Calculated properties

1. Lu$_2$Ni$_2$Pb [Cmmm]: r²SCAN+rVV10 heat of formation -0.52 eV atom⁻¹
2. Be$_2$C$_5$V$_4$ [P$\bar{3}$m1]: r2SCAN meta-GGA heat of formation -0.45 eV atom⁻¹
3. inverse trirutile Cr$_2$O$_6$W: r²SCAN+U crystallographic density D$_x$ 6.81 g/cc, decomposition energy (negative if stable) -19 meV/atom; vs measured: density = 6680 kg/m³
4. cubic ruthenium ditelluride: r²SCAN+rVV10 volume 22.0 Å³ per atom; vs measured: volume = 21.75 Å³/atom (diffraction)
5. Ca$_4$C$_3$H$_4$ [C2/m]: r²SCAN+rVV10 crystallographic density D$_x$ 2.25 g/cc, decomposition energy (negative if stable) 41 meV/atom, cohesive energy 4.23 eV atom⁻¹
6. Li7Cr2O6F3 [C2/m]: r2SCAN meta-GGA crystallographic density D$_x$ 3.42 g/cc, decomposition energy (negative if stable) 15 meV/atom, cohesive energy 4.66 eV atom⁻¹
7. BeF$_6$Na$_2$Zn [Fm$\bar{3}$m]: r²SCAN+U bulk elastic modulus 100 GPa
8. LuO$_8$S$_2$Tl [C2/m]: r²SCAN+rVV10 heat of formation -2.06 eV atom⁻¹
9. AlGaHfZn [Pmmm]: r2SCAN meta-GGA bulk resistivity at room temperature 7.2 μΩ-cm
10. Be$_3$HgTe$_4$ [I$\bar{4}$2m]: HSE06 hybrid DFT theoretical lowest direct bandgap 2.32 eV
11. RbCaSb [P4/nmm]: r²SCAN+rVV10 pressure dependence of the mean index of refraction d⟨n⟩/dP 2.19 10⁻³ per GPa, maximum stress-optic coefficient 26.3 per TPa, maximum acousto-optical figure of merit n⁶p²/(ρv³) for longitudinal sound waves 8.27 10⁻¹⁵ s³/kg, maximum Brillouin figure of merit n⁷p²/(ρv) 96.4 10⁻⁹ m² s/kg
12. manganese dibromide [I$\bar{4}$2d]: r²SCAN+U+rVV10 largest local moment 4.41 Bohr magnetons, μ$_{0M}$ 0.00 T, energy of the lowest non-ferromagnetic order relative to the ferromagnetic state -40 meV per magnetic atom; vs measured: MnBr2 (trigonal, P-3m1): ordered moment = 5 μB (for Mn, 1.35 K)
13. Ho$_2$O$_7$Si$_2$ [P2$_1$/c], temperature: 300, mass of: Si, mass: 72.6: Boltzmann equation in PET-OMat, on a structure that the potential relaxed and DFT didn't, with Si's mass set to 72.6 relative coherence contribution to the lattice thermal conductivity at 300 K (BTE, machine-learned potential, mass of one element modified) 15 %, proportion of heat-carrying phonon scattering due to 4-phonon interactions at 300 K (Peierls-Boltzmann equation, machine-learning force field, one element assigned a different mass) 3 %, phonon MFP at 50% κ$_L$ accumulation at 300 K from the MLIP-based BTE with the atomic mass of one element modified 21.7 nm
14. rubidium tin tribromide [Imma]: r²SCAN, of the electrons alone, at long wavelengths linear birefringence 0.113, index of refraction (n) 2.283
15. caesium calcium iodide [P6$_3$/mmc]: r²SCAN+rVV10 volume 44.9 Å³ per atom
16. Li2Ir [P6/mmm]: isotropic Eliashberg theory in PBEsol superconducting critical temperature T$_c$ from the isotropic Eliashberg equations 0.0 K
17. LiSc2H3O2 [R3m]: r2SCAN meta-GGA heat of formation -1.81 eV atom⁻¹
18. AgGaSiSe4 [P2221]: r2SCAN meta-GGA volume 25.6 Å³ per atom
19. ordered Cs$_{0.5}$K$_{0.5}$SnF$_3$ [R3]: r²SCAN+rVV10 crystallographic density D$_x$ 4.18 g/cc, cohesive energy 4.09 eV atom⁻¹
20. InSe$_2$Zr [P$\bar{3}$m1]: r2SCAN meta-GGA volume 25.6 Å³ per atom
21. antimony telluride iodide [C2/m]: derived from G0W0 from r²SCAN (with r²SCAN's spin-orbit coupling added) theoretical absolute offset from 1.7 eV of the G₀W₀ energy gap E$_g$ including spin-orbit interaction 0.42 eV
22. Br$_9$Cs$_3$Sn$_2$ [Pnma], no spin: r²SCAN+rVV10 crystallographic density D$_x$ 4.48 g/cc, cohesive energy 3.03 eV atom⁻¹
23. scandium monogermanide [Cmcm]: r2SCAN meta-GGA heat of formation -0.90 eV atom⁻¹
24. KTl$_4$ [I4/mmm]: r2SCAN meta-GGA volume 34.8 Å³ per atom
25. LiScAs2O7 [C2]: r2SCAN meta-GGA crystallographic density D$_x$ 3.80 g/cc, decomposition energy (negative if stable) 0 meV/atom, cohesive energy 4.97 eV atom⁻¹
26. N$_2$SiSr [Pna2$_1$]: r2SCAN meta-GGA heat of formation -1.32 eV atom⁻¹
27. SnZr [Fm$\bar{3}$m]: r²SCAN+rVV10 volume 24.7 Å³ per atom
28. Cs3InF6 [Fm-3m]: r2SCAN meta-GGA crystallographic density D$_x$ 4.53 g/cc, decomposition energy (negative if stable) 19 meV/atom, cohesive energy 3.93 eV atom⁻¹
29. Cs$_2$O$_{12}$ReTa$_3$ [R3m]: r2SCAN meta-GGA electronic contribution to the dielectric constant from r2SCAN 4.72
30. GeB5O7F3 [Cmc21]: r2SCAN meta-GGA total magnetic moment per atom 0.00 Bohr magnetons per atom
31. trisodium borate [Cmcm]: r2SCAN meta-GGA crystallographic density D$_x$ 2.56 g/cc, cohesive energy 4.70 eV atom⁻¹
32. NaPSn [P6$_3$mc]: optB86b-vdW total magnetic moment per atom 0.00 Bohr magnetons per atom